DFT results

HSE06 run on orthorhombic Ag2BrCl [Cmmm, No. 65], cell parameters taken from Na2BrCl finished: calculated minimum direct band gap = 2.746 eV
HSE06 run on cubic Mg3NSb [Pm-3m, No. 221], (001) in-plane biaxial strain of +1.6% finished: calculated electronic band gap = 1.3 eV; vs lab value: Mg3NSb (Pm-3m): smallest direct gap 1.3 eV (film, 295 K, optical absorption onset)
PBEsol run on tetragonal LaLu3Ag4O4 [I4mm, No. 107] (remark: doubtful: the cell and its end members may not have kept one structure) finished: formation energy referenced to the P4/nmm phases of LaAgO and LuAgO = 9.026 meV/atom
LDA run on alpha′-CoFe finished: net spin moment = 2.1 μ_B/atom; vs lab value: saturation moment per atom 2.35 μB (CuZn type, 0 K, ordered state)
PBEsol+SOC run on tetragonal BaPtGa [P4/nmm, No. 129] finished: density of states N(E) averaged over approximately EF ± 0.2 eV = 0.713 states/eV per atom
HSE06 run on monoclinic K3RbAg2Bi2 [Pm, No. 6] (remark: without LO-TO splitting) finished: maximum zone-center phonon frequency (no LO-TO splitting) = 163 cm^-1
rVV10 run on orthorhombic TlGa3O4Cl4 [Fmm2, No. 42] finished: harmonic mean of the directional hole effective masses = 1.950 m_e, maximum zone-centre vibrational frequency of the computational cell = 672.1 cm^-1
optB86b-vdW run on orthorhombic Ti6Nb3NiPd2 [Cmmm, No. 65] finished: density of states N(E) averaged over approximately EF ± 0.4 eV = 1.067 states/eV per atom
HSE06 run on trigonal LaMgNi2Ga2 [P-3m1, No. 164] finished: bulk modulus = 85 GPa
PET-OMat-S (machine-learned potential) run on monoclinic SnGeSe2 [Cm, No. 8] (remark: doubtful: it includes the strain energy of another functional's geometry) finished: formation energy referenced to the I4/m phases of GeSe and SnSe = 7.514 meV/atom
HSE12s run on Sc4InSnC2 [P-6m2] finished: density of states N(E) averaged over approximately EF ± 0.2 eV = 0.202 states/eV per atom
LDA run on orthorhombic ZrCuPdAu [Pmmm, No. 47] finished: calculated electronic band gap = 0.0 eV